DFT results

1. Cu2NiAg (F-43m), at 10 GPa: PET-OMat-S (machine-learned potential) volume per atom 12.3 Å^3/atom
2. wilkmanite (Ni3Se4) (C2/m), +3% biaxial strain in the (010) plane: PBE volume per atom 17.4 Å^3/atom [experimental value: unstrained Ni3Se4 (C2/m): volume 16.79 Å³/atom (diffraction)]